Computed values

[r2SCAN meta-GGA] Ti4Fe3Cu (space group Im-3m): volume = 13.7 Å³ per atom
[r2SCAN meta-GGA] Ca2Rh3B (space group R-3m): volume = 15.6 Å³ per atom
[r2SCAN meta-GGA] gadolinium orthoborate (space group P21/c): volume = 12.1 Å³ per atom; vs observed: GdBO3 (P63/mmc): volume 12.60 Å³/atom (diffraction)
[HSEsol] KAcSiS4 (space group P21/m): volume = 26.4 Å³ per atom
[r2SCAN+rVV10] YAc3Te6 (space group R-3c): volume = 35.7 Å³ per atom
[HSEsol] CsCdAuS2 (space group Cmme): volume = 27.8 Å³ per atom; vs observed: volume 27.93 Å³/atom (diffraction)
[r2SCAN meta-GGA] Li2TiN2 (space group Pmma): volume = 10.6 Å³ per atom
[r2SCAN meta-GGA] LiPt (space group P-6m2): volume = 13.6 Å³ per atom; vs observed: volume 13.62 Å³/atom (diffraction)